Computed values

Within GW (G₀W₀@PBE), tetragonal hafnium(IV) oxide is found to have a calculated smallest valence-to-conduction band gap at the same k-point of 6.361 eV. Experimentally, HfO2 (monoclinic, P21/c) has a smallest direct gap of 5.61 eV (powder, 300 K, diffuse reflectance). ScIn3N4 (Pm-3m, No. 221) (-4.5% biaxial strain in the (001) plane) was studied in DFT (PBEsol), where its calculated smallest valence-to-conduction band gap at the same k-point equals 1.206 eV. rhombohedral barium metatitanate (-4.5% uniaxial strain along [0001]) was studied in DFT (PBEsol), where its calculated smallest valence-to-conduction band gap at the same k-point equals 2.099 eV. As measured, unstrained BaTiO3 (P4mm) has a smallest direct gap of 3.05 eV (298 K, optical absorption). Within DFT (PBE), potassium hexabromoselenate(IV) (K2SeBr6) (Fm-3m, No. 225) (+1% biaxial strain in the (001) plane) is found to have a calculated smallest valence-to-conduction band gap at the same k-point of 1.941 eV. Mo4S3Se2Te3 (Pm, No. 6) (+3% biaxial strain in the (001) plane) was studied in HSE06@PBE, where its calculated smallest valence-to-conduction band gap at the same k-point equals 1.386 eV. Within HSE06@PBE, ZrGeSi2O8 (C2, No. 5) is found to have a calculated smallest valence-to-conduction band gap at the same k-point of 6.341 eV. Within GFN1-xTB (tight binding), ZrTi3O8 (C222, No. 21) (-1.6% uniaxial strain along [001]) is found to have a calculated smallest valence-to-conduction band gap at the same k-point of 1.736 eV. PbCdTe2 (P3m1, No. 156) was studied in DFT (PBEsol), where its calculated smallest valence-to-conduction band gap at the same k-point equals 1.205 eV.